YP₂O₆F [C2] by LDA -> V/N 13.4 Å³/atom
RePtB [P6̄m2] by r²SCAN -> V/N 12.1 Å³/atom
beta-lead(II) oxide by r²SCAN -> V/N 20.5 Å³/atom [expt.: volume 19.30 Å³/atom (diffraction)]
CuNbS2 [P63mc] by r²SCAN -> V/N 16.4 Å³/atom